Simulation summary

## tetragonal AgCu₈ (No. 139)
PET-OMAD-S (machine-learned potential) results
bulk modulus: 147 GPa

## tetragonal LaPtGeN (No. 129)
TM results
volume: 17.3 Å³ per atom

## IrPt3Rh4 (R-3m), at 3 GPa
r2SCAN meta-GGA results
change in volume: -1.006 %

## rhombohedral CdMgSSe (No. 160)
DFT (PBEsol) results
computed band gap: 1.15 eV

## LaOBr (P4/nmm), at 1.5 GPa
r2SCAN meta-GGA results
volume: 21.1 Å³ per atom
measured: LaOBr (P4/nmm) at ambient pressure: volume = 21.07 Å³/atom (diffraction)

## cubic Cs₂SrOsO₆ (No. 225), same cell size and shape as Rb₂SrOsO₆
DFT (PBEsol) results
remark: without LO-TO splitting
top optical phonon: 838 cm⁻¹

## hexagonal BP (No. 194), under 2 GPa
GFN1-xTB (tight binding) results
remark: doubtful: it relaxed to a cell whose proportions differ from the given one's by over 8%
lowest optical phonon at the zone centre (negative if imaginary): -310.8 cm⁻¹

## tetragonal Zn₃S₂Te (No. 119), -0.5% uniaxial deformation along [001]
DFT-LDA results
volume: 21.7 Å³ per atom